First-principles data

Zn$_3$HgSi$_4$As$_8$ (space group P$\bar{4}$, tetragonal) by r²SCANh, of the electrons alone, at long wavelengths → birefringence 0.003, refractive index 3.311
Al$_4$GaAs$_5$ (space group P3m1, trigonal), temperature: 300 by Boltzmann equation in r²SCAN → mean lattice thermal conductivity in r2SCAN at 300 K 46.1 W/(m K), lattice thermal conductivity in its worst direction at 300 K by the Boltzmann equation in r2SCAN 29.08 W/(m K), ratio of the best direction's lattice thermal conductivity to the worst's at 300 K by the Boltzmann equation in r2SCAN 1.88, mean width of the phonons, as a share of their frequency, at 300 K by the Boltzmann equation in r2SCAN 0.30 %, share of the lattice thermal conductivity that is tunnelling between modes at 300 K by the Boltzmann equation in r2SCAN 0.17 %
BiSrO$_2$I (space group Pnma, orthorhombic) by r²SCAN+rVV10 → formation energy -2.05 eV per atom
Nb3Te4 (space group P63/m) by r²SCAN+rVV10 → bulk modulus 66 GPa; vs measured: bulk modulus 70 GPa (synchrotron powder X-ray diffraction in a diamond anvil cell)